Calculated properties

PtNiSi2 [Pmc21], +3% biaxial strain in the (100) plane
functional: PBE
length of lattice vector a: 3.343 Å
lattice constant b: 6.038 Å
lattice parameter c: 5.572 Å
theoretical density: 9.152 g/cc
avg. NN distance r_NN: 2.356 Å
minimum distance from Si to its nearest neighbors: 2.326 Å

ordered SrSe0.25S0.75 [No. 221]
functional: r²SCAN
remark: doubtful: it includes the strain energy of another functional's geometry
ΔH_f: -2.44 eV/atom

BaSe3 (barium triselenide) [No. 113], +3% uniaxial deformation along [100]
functional: HSE06
theoretical E_g^dir: 1.709 eV
expt.: unstrained BaSe3 (P-421m): smallest direct gap 1.7 eV (powder, optical absorption edge)

Ba2TaSnO6 [No. 123]
functional: revTPSS
remark: doubtful: it includes the strain energy of another functional's geometry
ΔH_f: -2.60 eV/atom

Mg2SiO4 [P-3m1]
functional: TPSS
remark: doubtful: it includes the strain energy of another functional's geometry
energy relative to the Pnma phase: 60.56 meV per atom

La2RuTiO6 [No. 225]
functional: LDA
theoretical band-gap energy: 0.19 eV

Li2VCrO4 [C2/m]
functional: PET-OMat-S (machine-learned potential)
mean atomic volume: 9.3 Å³ per atom

SiO2 (silicon(IV) oxide) [No. 70], +3.6% uniaxial deformation along [001]
functional: PBEsol
hole conductivity effective mass (directional harmonic mean): 1.978 m_e
energy relative to the unstrained structure: 5.164 meV per atom
σ_uniaxial (tensile > 0): 3.570 GPa

wurtzite AlSb [P63mc], -0.75% uniaxial strain along [0001]
functional: r²SCAN
softest optical mode frequency at q = 0 (negative if unstable): 49.31 cm⁻¹

Co (cobalt metal) [No. 225], under an applied pressure of 10 GPa
functional: PBEsol
D(E) averaged from about 0.2 eV below to about 0.2 eV above E_F: 1.104 states/eV per atom
mean Fermi velocity ⟨v_F⟩: 3.837 10⁵ m/s
spin polarization around the Fermi energy: -71.73 %
largest local magnetic moment (spin contribution): 1.652 μB
unscreened plasma energy averaged over polarisation directions: 7.617 eV
direction-averaged ρλ: 4.384 10⁻¹⁶ Ω m²
expt.: Co (P63/mmc): product of resistivity and mean free path 12.2 10⁻¹⁶ Ω m² (film, by Fuchs' model, Fuchs-Sondheimer fit of resistivity against thickness); Co (P63/mmc) at ambient pressure: plasma energy 3.97 eV (Drude fit by eye to infrared optical constants); Co (cubic close-packed (fcc), nanocrystalline, Fm-3m): ordered moment 1.8 μB (film, 21.6 nm, for Co, 300 K, SQUID magnetometry)

ordered Sr0.5Ca0.5TiO3 [No. 225]
functional: PBE
mean atomic volume: 12.0 Å³ per atom

ordered MgSn0.5Si0.5N2 [No. 82], +0.75% uniaxial deformation along [100]
functional: PET-OMat-S+D3(BJ) (machine-learned potential)
softest optical mode frequency at q = 0 (negative if unstable): 223.0 cm⁻¹

HfSnO4 [No. 13], (010) plane strained biaxially by -1.2%
functional: SevenNet-l3i5 (machine-learned potential)
mean atomic volume: 14.1 Å³ per atom

FePt (iron platinum) [No. 187], under an applied pressure of 8 GPa
functional: LDA
mean atomic volume: 12.7 Å³ per atom
expt.: FePt (P4/mmm) at ambient pressure: volume 13.80 Å³/atom (diffraction)

Al4HfZrC5 [No. 160], (0001) plane strained biaxially by +0.75%
functional: r²SCAN
D(E) averaged from about 0.4 eV below to about 0.4 eV above E_F: 0.144 states/eV per atom
energy relative to the unstrained structure: 1.954 meV per atom
direction-averaged in-plane stress σ_ip (positive for tension): 3.570 GPa

W2MoO9 [Cmmm], +2% biaxial strain in the (001) plane, other dimensions held
functional: PBE
direction-averaged in-plane stress σ_ip (positive for tension): 8.127 GPa